Within LDA, neutral Zr_Mo in Mo1 S4 Zr1 (P-6m2) (vs. pure elements, 24 atoms/cell) (remark: doubtful: it includes the strain energy of another functional's geometry) is found to have a defect formation energy of -1.4 eV.

Within PBEsol, Ba1 O6 Sn1 Sr1 Ti1 (Pmmm) is found to have a volume of 13 Å³/atom.

Within PW91, an ordered Mg0.5Zn0.5O(100) slab (Pmn21) (8.2 Å thick film) is found to have an electron affinity of 3.4 eV.

Within LDA, a TlSe-type thallium indium telluride(101) slab (10.9 Å thick film) (remark: doubtful: it includes the strain energy of another functional's geometry) is found to have a surface energy of 0.4 J/m2.

Neutral S_i in ordered Zr0.5Ti0.5S2 (P-3m1) ((0001) biaxial strain ε = +1%, 24-atom cell, relative to the pure elements) was studied in PET-OMat-S+D3(BJ) (machine-learned potential), where its defect formation energy equals 0.9 eV.

Within PBE+D4, a B2 LaZn(110) slab (13.3 Å thick film) (remark: doubtful: it includes the strain energy of another functional's geometry) is found to have a surface energy of 1.0 J/m2.

ordered Cd0.5Mg0.25Zn0.25Se (Pm) was studied in r²SCAN, where its calculated band gap equals 1.7 eV.

Experimentally, Li2GeO3 (Cmc21) has an optical gap of 6.0 eV. Within PBEsol, lithium metagermanate (Cmc21) is found to have a calculated band gap of 3.7 eV.

P_Se (site 1 of 3) in Pt1 S1 Se3 Sn1 (P3m1) (1 in every 12 substituted) was studied in PBE+D3(BJ), where its lattice constant a equals 3.778 Å, its lattice constant c equals 10.40 Å, its mean distance from the doped site to its 3 nearest neighbours equals 2.388 Å and its change in volume per atom equals -2.198 %.

Experiment gives LiTaO3 (R3c) a volume of 10.57 Å³/atom (293 K, diffraction). lithium metatantalate (Cmcm) was studied in PBEsol, where its volume equals 14 Å³/atom.

Within PW91, a C1 N2 V2 Zr1(11-20) slab (P3m1) (4.5 Å thick film) (remark: doubtful: it includes the strain energy of another functional's geometry) is found to have a surface energy of 2.4 J/m2.

Measurements on BaNi2As2 (I4/mmm) find a = 4.144, c = 11.633 Å (powder XRD). Within PBEsol, tetragonal BaNi2As2 (I4/mmm) is found to have a lattice constant a of 4.086 Å, a lattice constant c of 11.64 Å, a density of 6.910 g/cm³, a mean distance to the nearest neighbour of 2.546 Å and a shortest distance between two atoms of 2.334 Å.

Within PBEsol, the (001) surface of Mg2MnB6 (C2/m) (12.3 Å film) is found to have a work function of 3.7 eV.

Within PBE, neutral V_Si (next to 4 Si) in ordered Si0.5Ge0.375Sn0.125 (P3m1) (vs. pure elements, 32 atoms/cell) is found to have a defect formation energy of 2.9 eV.

Within PBE, a Ta1 W3(110) slab (Fm-3m) (6.7 Å thick film) (remark: doubtful: it includes the strain energy of another functional's geometry) is found to have a surface energy of 3.3 J/m2.

Ba2MoWO8 (I-4) was studied in WC (remark: doubtful), where its mean electron mass equals 2.19 m_e.